Calculated properties

## ZrNbP (I4/mmm, tetragonal)
PET-OMat-S (machine-learned potential) results
incompressibility: 162 GPa

## TaTi₃Sb₂P₂ (P3m1, trigonal)
PET-OMat-S (machine-learned potential) results
incompressibility: 119 GPa

## La2PdCu (P4/mmm)
PET-OMat-S (machine-learned potential) results
incompressibility: 58 GPa

## CsHSe (Ama2)
DFT-PBEsol results
incompressibility: 11 GPa

## HgZn7S8 (P3m1)
PET-MAD-S 1.6 (machine-learned potential) results
incompressibility: 72 GPa

## B1 barium telluride
DFT (LDA) results
incompressibility: 35 GPa
observed: bulk modulus = 29.4 GPa

## Y3LuGa4 (Cm)
DFT-PBEsol results
incompressibility: 75 GPa

## AgGa7 (Fm-3m)
DFT-PBEsol results
incompressibility: 65 GPa